Task: estimate the MACE-MPA-0 (machine-learned potential) result for Zn8S7Te in P3m1 (+1.2% uniaxial strain along [11-20]).
Answer: volume per atom 21.3 Å³ per atom

Task: estimate the GFN1-xTB (tight binding) result for WMo3Se8 in P-6m2 (+3% shear strain between [0001] and [11-20]).
Answer: calculated VBM–CBM gap 0.97 eV

Task: estimate the PBEsol result for Zr3Si3N8 in R-3m.
Answer: electron effective mass m* 0.51 m0

Task: estimate the HSE06@PBE result for gallium phosphide (GaP) in F-43m (constrained to the GaAs lattice).
Answer: calculated lowest direct band-gap energy E_dir 1.637 eV
Experimentally, unstrained GaP (F-43m) has a smallest direct gap of 2.88 eV (0 K, optical absorption).

Task: estimate the PBEsol result for SrCaAsI in Pmm2 (-0.5% (001) biaxial strain).
Answer: volume per atom 43.1 Å³ per atom

Task: estimate the PBE result for Ge5Si in P-62m.
Answer: a-axis lattice constant 6.970 Å, cell length c 6.634 Å, mass per unit volume 4.655 g/cm3 and average nearest-neighbor distance ⟨dNN⟩ 2.443 Å

Q: What does PBE give for ordered Ga0.2Al0.8P in I-4m2 (under biaxial strain of +1% in the (001) plane, other dimensions fixed)?
A: The strain energy is 2.280 meV atom⁻¹ and the direction-averaged in-plane stress σip (positive for tension) is 1.778 GPa.

Task: estimate the HSE03 result for a two-dimensional crystal of ordered Hf0.5Ti0.5SSe.
Answer: electron affinity χ 5.31 eV

Q: What does PBE give for 2H-silver gallium oxide?
A: The calculated lowest direct band-gap energy E_dir is 1.660 eV.
In experiments on AgGaO2 (Pna21), the band gap is 2.19 eV (powder).

Task: estimate the PBEsol result for Ge3Si13 in Cm (+1.6% biaxial strain in the (001) plane, other dimensions held).
Answer: electron effective mass m* 0.26 m0

Task: estimate the r2SCAN result for Tl3GeF7 in P4/mbm (under biaxial strain of +1.6% in the (001) plane, other dimensions fixed).
Answer: mh* (harmonic average over directions) 1.232 m0, strain energy 0.898 meV atom⁻¹ and direction-averaged in-plane stress σip (positive for tension) 1.134 GPa

Q: What does PBE give for NbRu3O8 in Cmmm (uniaxially strained by -4.5% along [100])?
A: The density of states within about 0.4 eV of the Fermi energy is 0.583 states/eV per atom, the strain energy is 15.05 meV atom⁻¹ and the uniaxial stress σ (positive in tension) is -10.41 GPa.

Q: What does LDA give for a sheet of Sn4S5Se3 (remark: doubtful)?
A: The electron affinity χ is 5.37 eV.

Task: estimate the LDA result for CuNiAl in Pmmm.
Answer: density of states within about 0.2 eV of the Fermi energy 0.422 states/eV per atom and mean magnitude of the group velocity on the Fermi surface 6.333 10⁵ m/s

Q: What does WC give for ordered Cd0.5Hg0.5Se in P-4m2 (+1% (001) biaxial strain) (remark: without LO-TO splitting)?
A: The highest Γ-point phonon frequency is 188 cm-1.

Task: estimate the LDA result for PbMnSe2 in I41/amd.
Answer: net spin moment 0.00 Bohr magnetons per atom

Task: estimate the HSE06@PBE result for ordered Ge0.5Sn0.25Si0.25O2 in P1.
Answer: calculated lowest direct band-gap energy E_dir 5.233 eV

Q: What does PBE give for ScLuTa2O8 in P2?
A: The average distance from the Sc site to its 8 nearest neighbors is 2.421 Å.

Task: estimate the PBEsol result for ZrGe2Si3N8 in Pm.
Answer: electron effective mass m* 0.56 m0

Q: What does PBEsol give for TiGeSiO6 in P2 (-3% (001) biaxial strain)?
A: The electron effective mass m* is 2.80 m0.

Q: What does PBEsol give for a two-dimensional crystal of tin monoxide (SnO) (uniaxially strained by +1.5% along a shortest lattice vector)?
A: The VBM depth below vacuum is 5.52 eV.

Q: What does LDA give for ScTaMo2 in P2/m (-2% (001) biaxial strain)?
A: The density of states within about 0.2 eV of the Fermi energy is 0.916 states/eV per atom and the mean magnitude of the group velocity on the Fermi surface is 4.279 10⁵ m/s.

Task: estimate the GFN1-xTB (tight binding) result for nevskite (bismuth monoselenide) in P-3m1 (+1.5% (0001) biaxial strain).
Answer: volume per atom 26.9 Å³ per atom
When unstrained BiSe (Fm-3m) is measured, the volume is 26.87 Å³/atom (diffraction).

Q: What does PET-MAD-S 1.6+D3(BJ) (machine-learned potential) give for TiCl4 in P2/c (-1.6% biaxial strain in the (001) plane)?
A: The strain energy is 1.076 meV atom⁻¹ and the direction-averaged in-plane stress σip (positive for tension) is -0.458 GPa.